Calculated properties

We ran r²SCAN+rVV10 on Bi3O4 [I4/mmm] and found that its total magnetic moment per atom is 0.00 μB per atom. We ran HSE on wurtsalt ZnZrN2 [P3m1] and found that its computed band-gap energy is 3.21 eV. We ran r²SCAN on Ba3Ir2O9 [R-3c] and found that its volume per atom is 14.6 Å^3/atom. When Bi2O3 (P21/c) is measured, the cohesive energy is 1735.6 kJ/mol (298.15 K, enthalpy of atomisation at 298 K). When Bi2O3 (α (bismite), P21/c) is measured, the density is 9.371 g/cm³ (298 K, X-ray density). When epsilon-Bi2O3 [Pccn] (without spin polarization) is calculated with r²SCAN+rVV10, the crystallographic density D_x is 8.94 g/cm^3 and the atomisation energy per atom is 4.06 eV/atom. In experiments on InSb (F-43m), the volume is 33.85 Å³/atom (diffraction). When InSb [C2/m] is calculated with r²SCAN+rVV10, the volume per atom is 35.4 Å^3/atom. When Sc2ZrTaN5 [Cmcm] is calculated with r²SCAN, the crystallographic density D_x is 6.92 g/cm^3, the energy relative to competing phases is 36 meV/atom and the atomisation energy per atom is 6.86 eV/atom. We ran r²SCAN on ZrTa5C2 [P21/m] and found that its volume per atom is 15.6 Å^3/atom. When Sb2TeS2O14 [C2/m] is calculated with the RPA on formation and cohesion (on r²SCAN's orbitals), the RPA formation energy is -1.21 eV/atom and the cohesive energy in the random-phase approximation is 3.71 eV/atom. When Cu2RhO2F [Cmcm] is calculated with r²SCAN, the crystallographic density D_x is 6.10 g/cm^3, the energy relative to competing phases is 186 meV/atom and the atomisation energy per atom is 4.10 eV/atom. In the lab, Ti3O5 (C2/m) shows a band gap of 0.3 eV (single crystal, 295 K, onset of optical conductivity from polarized reflectivity). When Ti3O5 [P2_1/c] is calculated with r²SCAN+U, the computed minimum direct band gap is 0.55 eV. When PbAuInO5 [P-4c2] is calculated with r²SCAN+rVV10, the E_form is -1.01 eV/atom. When MnRh2O5H [P-6m2] is calculated with r²SCAN+rVV10, the m_net per magnetic atom (spins free to rotate) is 0.00 μB. We ran r²SCAN on Tc2MnB [Cmcm] and found that its E_form is -0.29 eV/atom. When the (010) facet of TiMoMnRu3Ga2 [Cmme] is calculated with r²SCAN, the surface energy σ is 2.26 J/m^2. We ran r²SCAN on YIn3O6 [P1] and found that its E_form is -2.34 eV/atom. We ran GGA-PBEsol on NbVMnH [C2/m] and found that its volume per atom is 11.0 Å^3/atom.